Computed values

According to r2SCAN, In2SiS4 [C2/m, #12] has a shear elastic modulus of 31 GPa and a Young's modulus of 79 GPa.

According to r2SCAN, the LiHgAsO4(100) surface [Cmcm, #63] has an E_surf of 0.3 J/m².

At the r2SCAN level, Hf15AuGe16 [Cm, #8] (NM calculation) shows a volume per atom of 18 Å³ per atom.

According to r2SCAN, zircon-type tantalum borate has a ρ of 8.00 g/cm^3, a formation energy with respect to competing phases of -68 meV/atom and a cohesive energy of 7.18 eV per atom. In experiments on it, the density is 7.86 g/cm³ (behierite).

According to r2SCAN, Sr2ScCrAsO3 [P4/nmm] has a volume per atom of 17 Å³ per atom.

At the HSE06 level, CuAl3As2Se2 [P-4m2] shows a volume per atom of 22 Å³ per atom.

According to r2SCAN, Hf3Ge [P42/n] has a ρ of 12.47 g/cm^3, a formation energy with respect to competing phases of 19 meV/atom, a cohesive energy of 6.26 eV per atom and a N(EF) of 0.76 per eV per atom.

According to r2SCAN, Hf4NiIr [I422, #97] (remark: the magnetic order is undecided) has a highest magnetic moment on any atom of 0.08 μ_B, a magnetisation μ0M of 0.05 T and an absolute spin polarisation at the Fermi level of 5 %.

At the r2SCAN level, ZrCuSiP [P4/nmm] shows a volume per atom of 15 Å³ per atom.

According to r2SCAN, Ba3Co8Rh2O17 [R-3m, #166] has a ΔHf of -1.6 eV per atom.

At the r²SCAN+rVV10 level, the (311) surface of Tl6SnBr8 [Fm-3m] shows an E_surf of 0.2 J/m².

According to r2SCAN, Zn2Si2SbAs3 [C2, #5] has a computed minimum direct band gap of 1.03 eV.

At the r2SCAN level, Zr2TaGe2 [P4/mbm, #127] shows an elongation ratio of the Wulff shape of 1, a Wulff shape flatness of 1.02, an average surface energy γ_avg of the Wulff particle of 2.023 J/m², a nanoparticle formation energy (size 5 nm) of -0.497 eV per atom and a sphericity (Wulff construction) of 0.96.

At the PBEsol level, SrPt3Al2 [P6/mmm, #191] shows a K0 of 141 GPa.

According to r2SCAN, LaTi2N2 [Immm, #71] has a K0 of 135 GPa.

At the r2SCAN level, HfTa4As4 [I4/m, #87] shows a volume per atom of 19 Å³ per atom.

At the r2SCAN level, the La17Sc6MoO36(001) surface [P1, #1] (remark: may be polar) shows an E_surf of 1.0 J/m².

According to derived from HSE06, and from the study of self-trapping (r²SCAN, with the carrier's self-interaction removed), with any spin-orbit correction, scheelite calcium tungstate has a computed conduction band minimum relative to the small hole polaron level, with any spin-orbit correction to Eg of 4.14 eV.

According to r2SCAN, a dilute B solute in Ti2NbC2 [C2/c, #15] has a ΔH_sol(B on C site) of -0.83 eV, a solution energy of B on the C site at saturation of 0.95 eV and a change in supercell volume on replacing one carbon atom with boron of 2.0 Å3.

According to the study of a defect in HSE06 (on r²SCAN's structures), Fe on Si's site in 2H-SiC [P63mc] has a donor ionisation energy EC − ED calculated with HSE06 of 2.54 eV, an acceptor transition level of the defect above the valence band maximum (HSE06) of 0.62 eV and a deepest defect level from the nearest band edge (HSE06) of 0.62 eV.

According to HSE06, ZnGeTeO6 [P321, #150] has a volume per atom of 11 Å³ per atom.

According to r2SCAN, MnIn8V7O32 [Fmm2] has a ρ of 4.72 g/cm^3, a formation energy with respect to competing phases of 22 meV/atom and a cohesive energy of 5.24 eV per atom.

At the r2SCAN level, HfZnAl [Imma, #74] (remark: the magnetic order is undecided) shows a total magnetic moment per atom of 0.0 Bohr magnetons per atom.

According to r2SCAN, the Pd3Te2(110) surface [Cmcm, #63] has a DFT-r2SCAN adsorption energy of atomic hydrogen of -0.18 eV, a *CO adsorption energy ΔE from r2SCAN of -0.94 eV and an atomic hydrogen adsorption energy minus CO adsorption energy from the r²SCAN meta-GGA of 0.76 eV.

At the r²SCAN+U level, K2V3O8 [P-1, #2] (remark: the magnetic order is undecided) shows a total magnetic moment per atom of 0.1 Bohr magnetons per atom.

According to r²SCAN+rVV10, BaSiO3 [P21/c] has a ρ of 4.66 g/cm^3, a formation energy with respect to competing phases of 12 meV/atom and a cohesive energy of 6.39 eV per atom. Experimentally, BaSiO3 (orthorhombic, P212121) has a density of 4.399 g/cm³ (298 K).

According to r²SCAN+rVV10, BaAgSF [P4/nmm, #129] has a ΔHf of -2.3 eV per atom.

According to HSE06, kesterite CZTSe has a ΔHf of -0.5 eV per atom. In experiments on Cu2ZnSnSe4 (I-4), the formation enthalpy is -392 kJ/mol (calorimetry of direct synthesis from the elements).

According to r2SCAN, Ti2Ni3Be [P63/mmc, #194] has a volume per atom of 12 Å³ per atom.

At the the study of doping limits (r²SCAN, against HSE06's band edges) level, ZnScAlO4 [Cmcm, #63] shows an E_CBM − E_pin for n-type doping of 1.23 eV and a p-type dopability limit above the valence band edge of 1.07 eV.

According to r2SCAN, Ti4GaN2 [Cmcm] has a ρ of 5.43 g/cm^3, a cohesive energy of 5.83 eV per atom and a N(EF) of 0.417 per eV per atom.

According to HSE06, Ba2(CN2)F2 [P-3m1, #164] has a total magnetic moment per atom of 0.0 Bohr magnetons per atom.